DFT results

According to PET-OMat-S (machine-learned potential), Al₂CuNi in R3m has a volume per atom of 13.4 Å³ per atom.
According to EAM (force field), L12 Pd₃Fe has a volume per atom of 14.0 Å³ per atom.
According to PET-MAD-S 1.6+D3(BJ) (machine-learned potential), AlGaO₃ in R3̄ (+1.6% biaxial strain in the (0001) plane) has a volume per atom of 9.2 Å³ per atom.
According to DFT (PBE), ZrTiS₃O in Amm2 has a volume per atom of 18.5 Å³ per atom.
At the MACE-MPA-0 (machine-learned potential) level, Zr₂CeCaO₇ in Imma shows a volume per atom of 13.9 Å³ per atom.
At the DFT (r2SCAN) level, Zr5C2N3 in R-3m shows a volume per atom of 12.5 Å³ per atom.
According to PET-OMAD-S+D3(BJ) (machine-learned potential), CdPSe₃ in R3̄ (-2% biaxial strain in the (0001) plane) has a volume per atom of 22.0 Å³ per atom.
At the DFT (PBE) level, Zr₂CaBaO₆ in Imm2 (-1.5% uniaxial strain along [100]) shows a volume per atom of 14.2 Å³ per atom.
According to DFT-LDA, GaBPAs in R3m has a volume per atom of 16.4 Å³ per atom.
When unstrained MnMoO4 (C2/m) is measured, the volume is 14.23 Å³/atom (diffraction). At the DFT-LDA level, manganese molybdate in Cmmm (+0.5% biaxial strain in the (010) plane) shows a volume per atom of 9.8 Å³ per atom.
At the Stillinger-Weber (force field) level, CdZn2S3 in P3m1 (-2.4% uniaxial strain along [1-100]) shows a volume per atom of 21.1 Å³ per atom.
According to CHGNet 0.3.0 (machine-learned potential), VWO₄ in Cmmm (remark: doubtful: it relaxed to a cell whose proportions differ from the given one's by over 8%) has a volume per atom of 11.5 Å³ per atom.
According to PET-OMat-S (machine-learned potential), SnCSi in Cm has a volume per atom of 17.1 Å³ per atom.
According to SevenNet-l3i5 (machine-learned potential), AlGa₂InO₆ in Cm (+2% uniaxial strain along [010]) has a volume per atom of 11.6 Å³ per atom.
According to DFT (r2SCAN), NbHfCN in R3m has a volume per atom of 11.5 Å³ per atom.
According to rev-vdW-DF2, PbHgSSe in R3m (at 3 GPa) has a volume per atom of 29.9 Å³ per atom.
According to PET-MAD-S 1.6 (machine-learned potential), HgCdAsF in R3m has a volume per atom of 25.2 Å³ per atom.
At the DFT (r2SCAN) level, Ni₃IrSi₈ in R3̄m shows a volume per atom of 13.6 Å³ per atom.
According to PET-MAD-S 1.6+D3(BJ) (machine-learned potential), GaBiSe₂Te in R3m has a volume per atom of 27.0 Å³ per atom.
According to DFT (r2SCAN), InAlPAs in R3m has a volume per atom of 24.3 Å³ per atom.
According to PET-MAD-S 1.6 (machine-learned potential), MoGeSi in Pnma has a volume per atom of 14.8 Å³ per atom.
According to Tersoff (force field), GeSi₃ in P2/m (+1% uniaxial strain along [100]) has a volume per atom of 20.8 Å³ per atom.
According to PBE+U, Cr₄Mn₇MgO₁₆ in C2 has a volume per atom of 11.4 Å³ per atom.
According to GFN1-xTB (tight binding), Ti₃HfO₈ in C2/m (+1% biaxial strain in the (100) plane) has a volume per atom of 9.8 Å³ per atom.
According to DFT (PBE), Ti₂NiCoPd₂Si₂ in Pm has a volume per atom of 13.8 Å³ per atom.
Measurements on RbGeBr3 (Pna21) find a volume of 34.80 Å³/atom (diffraction). According to DFT-LDA, cubic rubidium germanium bromide has a volume per atom of 31.0 Å³ per atom.
At the WC level, Y2RhZn in P4/mmm shows a volume per atom of 20.5 Å³ per atom.
At the PET-OMat-S+D3(BJ) (machine-learned potential) level, Hf3ZrO8 in C2/m shows a volume per atom of 12.6 Å³ per atom.
According to GFN1-xTB (tight binding), GaIn₂N₃ in P3̄m1 has a volume per atom of 13.1 Å³ per atom.
According to PET-OMat-S (machine-learned potential), ZrWC in P3m1 has a volume per atom of 14.5 Å³ per atom.
According to DFT (PBEsol), TaMnO₂Se₂ in Cmmm has a volume per atom of 16.2 Å³ per atom.
At the GFN1-xTB (tight binding) level, GaIn₅N₆ in P31m (+3% uniaxial strain along [1-100]) shows a volume per atom of 16.7 Å³ per atom.